Calculated properties

Task: estimate the PBE result for MnP-type iron monoarsenide [Pnma] (-2.4% biaxial strain in the (010) plane).
Answer: cell length a 5.337 angstrom, unit cell dimension b 3.356 angstrom, c 5.900 angstrom, calculated density 8.221 g/cc, average distance from each atom to its closest neighbor 2.308 angstrom and shortest bond length from Fe to its first coordination sphere 2.308 angstrom
In the lab, FeAs (orthorhombic MnP-type, Pnma) shows a = 5.439, b = 3.373, c = 6.026 Å (300 K, powder XRD, on the paper's own axes). In the lab, unstrained FeAs (Pnma) shows a density of 7.85 g/cm³ (300 K).